Simulation summary

Zr₇N₈ (space group P-1, No. 2), pH: 0
functional: a Pourbaix diagram (r2SCAN, with tabulated energies of ions and oxides)
Pourbaix decomposition energy at pH 0 and 0.3 V: 1.86 eV atom⁻¹
atomic fraction lost to dissolution or gas evolution at pH 0 and 0.3 V (excluding O and H): 53 %
volume of O-bearing solid corrosion products normalized to the volume of material consumed (pH 0, 0.3 V): 1.3

α-Zr₅Si₄, pH: 0
functional: a Pourbaix diagram (r2SCAN, with tabulated energies of ions and oxides)
Pourbaix decomposition energy at pH 0 and 0.3 V: 5.39 eV atom⁻¹
atomic fraction lost to dissolution or gas evolution at pH 0 and 0.3 V (excluding O and H): 0.00 %
volume of O-bearing solid corrosion products normalized to the volume of material consumed (pH 0, 0.3 V): 1.8

Ti₈N₅ (space group P-4m2, No. 115), pH: 0
functional: a Pourbaix diagram (r2SCAN, with tabulated energies of ions and oxides)
Pourbaix decomposition energy at pH 0 and 0.3 V: 2.36 eV atom⁻¹
atomic fraction lost to dissolution or gas evolution at pH 0 and 0.3 V (excluding O and H): 100 %
volume of O-bearing solid corrosion products normalized to the volume of material consumed (pH 0, 0.3 V): 0.0